Calculated properties

We ran DFT-r2SCAN on CdO (space group P42/mnm) and found that its V/N is 17 Å³ per atom. As measured, CdO (Fm-3m) has a volume of 12.94 Å³/atom (diffraction).